Simulation summary

formula & space group & system & functional & remark & result & experiment \\
\hline
AlAgMn2 & Fm-3m & - & r2SCAN & - & density 6.39 g/cm³; energy above competing phases 139 meV/atom; cohesive energy 3.26 eV/atom; states at Fermi level 0.39 per eV per atom & - \\
ZrHPO4F2 & P2 & - & r2SCAN & - & shear modulus 23 GPa; Young's modulus 58 GPa & - \\
AgCu2Pd3Ni2 & P-4m2 & double counting: fixed, bands: r2scan, kelvin: 600 & r²SCAN+DMFT at 600 K with a fixed double counting, paramagnetic & - & paramagnet's gap by DMFT 0.0 eV; paramagnet's largest lasting local moment along one axis by DMFT 0.57 μB; largest instantaneous local moment along one axis by DMFT 1.02 μB & - \\
SrCa2BiN3 & P21/m & - & r2SCAN & - & largest atomic moment 0.24 μB; magnetisation 0.00 T; size of the spin polarisation at Fermi level 22 % & - \\
InTe2 & P63/mmc & - & r²SCAN+rVV10 & - & calculated band gap 0.0 eV & - \\
Yb2CuGe4O12 & P-1 & - & r²SCAN+U & the magnetic order is undecided & net magnetic moment 0.2 μB per atom & - \\
HfCoYN3 & Cm & - & r2SCAN & - & formation energy -1.2 eV per atom & - \\
InPt2Pd2 & C2/c & - & r2SCAN & - & formation energy -0.3 eV per atom & - \\
InCoTeO5 & P1 & - & r²SCAN+U+rVV10 & - & formation energy -1.4 eV per atom & - \\
TiMoCo2Ge2 & P-4m2 & - & r²SCAN+rVV10 & - & net magnetic moment 0.0 μB per atom & - \\
Sr3As2O8 & R-3m & - & r2SCAN & - & volume 14 Å³ per atom & - \\
Ga5Cu3Ba & P21/m & - & r2SCAN & - & density 7.07 g/cm³; energy above competing phases 24 meV/atom; cohesive energy 3.41 eV/atom; states at Fermi level 0.25 per eV per atom & - \\
PdOsLu & P-1 & - & r2SCAN & - & volume 18 Å³ per atom & - \\
Fe6SrSb & C2/m & - & r2SCAN & - & formation energy -0.2 eV per atom & - \\
half-Heusler CoNbSb & F-43m & - & r2SCAN & - & bulk modulus 168 GPa & - \\
Hg2Li10S7 & Fmm2 & - & HSEsol & - & volume 18 Å³ per atom & - \\
Mn11Nb2Hf6 & R-3m & - & r2SCAN & - & volume 16 Å³ per atom & - \\
W3Se5S5 & P1 & - & r²SCAN+rVV10 & - & bulk modulus 36 GPa & - \\
TcFe2O5 & C2/c & - & UppASD on a fit to orders in HSE06 & - & Néel temperature that the spin dynamics takes 834 K; frequency of the highest magnons at 300 K 31.3 THz; width of the highest magnons' line at 300 K 2.1 THz & - \\
Zn2PdRh & Fm-3m & - & r2SCAN & - & density 10.43 g/cm³; energy above competing phases 7 meV/atom; cohesive energy 3.68 eV/atom; states at Fermi level 0.24 per eV per atom & - \\
K2MnBr4Cl2 & C2/m & - & r²SCAN+U+rVV10 & - & calculated band gap 0.5 eV & - \\
RuCrMg2O6 & R3 & - & r²SCAN+U & - & formation energy -2.2 eV per atom & - \\
hexagonal Al4SiC4 & - & - & r2SCAN & - & bulk modulus 163 GPa & bulk modulus 182 GPa (powder, 295 K, energy-dispersive synchrotron X-ray diffraction to 6 GPa) \\
SiTe2 & I-42d & - & r²SCAN+rVV10 & - & density 4.73 g/cm³; cohesive energy 3.35 eV/atom & SiTe2 (CdI2 type, P-3m1): density 4.39 g/cm³ (pycnometry) \\